Simulation summary

## Hf₂TiSe₆ in R3̄
DFT (LDA) results
remark: doubtful: it includes the strain energy of another functional's geometry
formation energy per atom: -1.29 eV atom⁻¹

## ZnCdO₄ in P2₁/c
DFT-PBEsol results
bulk elastic modulus: 138 GPa

## Au₃Ge in Pmmn
SCAN results
remark: doubtful: it includes the strain energy of another functional's geometry
formation energy per atom: 0.08 eV atom⁻¹

## CrVF₆ in R3̄
DFT-r2SCAN results
volume: 11.9 A^3/atom

## BaTi2O5 in Pnma, -0.75% biaxial strain in the (100) plane
DFT-r2SCAN results
unit-cell edge length a: 10.39 Å
b: 3.895 Å
c: 10.85 Å
density ρ: 4.738 g/cm3
mean nearest-neighbour distance: 1.946 Å
d_min(O–first shell): 1.748 Å
experimental value: BaTi2O5 (Pnma): a = 10.238, b = 3.927, c = 10.928 Å (diffraction, on the paper's own axes); unstrained BaTi2O5 (monoclinic, C2): density 5.2 g/cm³ (single crystal)

## Cu2InBSe4 in C2
DFT-HSE06 results
energy at which optical absorption first reaches 10 per micrometre: 2.624 eV
reflectance at 589 nm: 28.40 %
refractive index n (λ = 589 nm): 3.264
extinction coefficient k at 589 nm: 0.230
refractive index n (λ = 193 nm): 2.146
extinction coefficient k at 193 nm: 1.785

## MgCu₂SiSSe₃ in P1, P1 configuration, 67% heteroatomic pairs
PBEsol+U results
calculated bandgap: 1.68 eV

## PtNi₁₅ in P6̄m2
EAM (force field) results
bulk elastic modulus: 171 GPa

## Ti₃Mo₅ in Imm2
HISS results
N(E) within ~0.2 eV of EF: 0.760 states/eV per atom

## Ba₂TiNbO₆ in P4/mmm
DFT-r2SCAN results
volume: 13.3 A^3/atom

## BaPd2Sb2 in I4/mmm
DFT (LDA) results
formation energy per atom: -0.80 eV atom⁻¹

## Na₃CrO₄ in I4̄2m
DFT-PBEsol results
formation energy per atom: -1.86 eV atom⁻¹

## AlSeCl in Pmmn
rev-vdW-DF2 results
volume: 21.7 A^3/atom

## Cd₂Al₂S₂Se₃ in P3̄m1
AK13 results
direction-averaged hole mass mh (harmonic mean): 0.621 mₑ

## CsCrS₂O₈ in P3̄
DFT-PBEsol results
remark: without LO-TO splitting
highest optical phonon frequency at Γ: 1209 cm^-1

## Cs₂HfClBr₅ in I4mm
PET-OMat-S (machine-learned potential) results
remark: without LO-TO splitting
highest optical phonon frequency at Γ: 279 cm^-1

## Y₄C₃ in I4̄3d, under an applied pressure of 1.5 GPa
DFT-HSE06 results
calculated bandgap: 1.10 eV

## CuZnHgBSe₄ in I4̄, [100] axis strained uniaxially by -0.5%
DFT-r2SCAN results
CBM effective mass: 0.09 mₑ

## Yb₂O₂S in P3̄m1, under an applied pressure of 12 GPa
DFT-HSE06 results
remark: 4f levels left out
calculated Eg^dir: 4.450 eV
direction-averaged hole mass mh (harmonic mean): 0.793 mₑ

## TaCoGe₂ in P4/nmm
vdW-DF2 results
calculated bandgap: 0.00 eV

## Mo₆AgSe₈ Chevrel phase
DFT-PBEsol results
formation energy per atom: -0.50 eV atom⁻¹

## Ti₂W₇ in P3̄m1, ε = +3.6% along [11̄00], all other strain components zero
DFT-r2SCAN results
N(E) within ~0.2 eV of EF: 0.692 states/eV per atom
strain energy: 21.54 meV/atom
uniaxial stress σ (positive in tension): 12.04 GPa

## YTi₂As₃ in I4/mmm
MS-B86bl results
calculated bandgap: 0.00 eV

## ZrSnSe4 in Imm2
rev-vdW-DF2 results
N(E) within ~0.2 eV of EF: 0.111 states/eV per atom